Simulation summary

ordered Ba0.5Sr0.5CdSb2 (space group P4mm), 3/3 SL
functional: PBEsol
volume per atom: 29.5 Å^3/atom

orthorhombic IrSi
functional: PBEsol
volume per atom: 14.0 Å^3/atom
observed: volume = 13.99 Å³/atom (diffraction)